Mn3PtN (space group R-3m), 4 GPa / PBEsol / volume 11 Å³ per atom [experimental value: Mn3PtN (Pm-3m) at ambient pressure: volume 12.53 Å³/atom (diffraction)]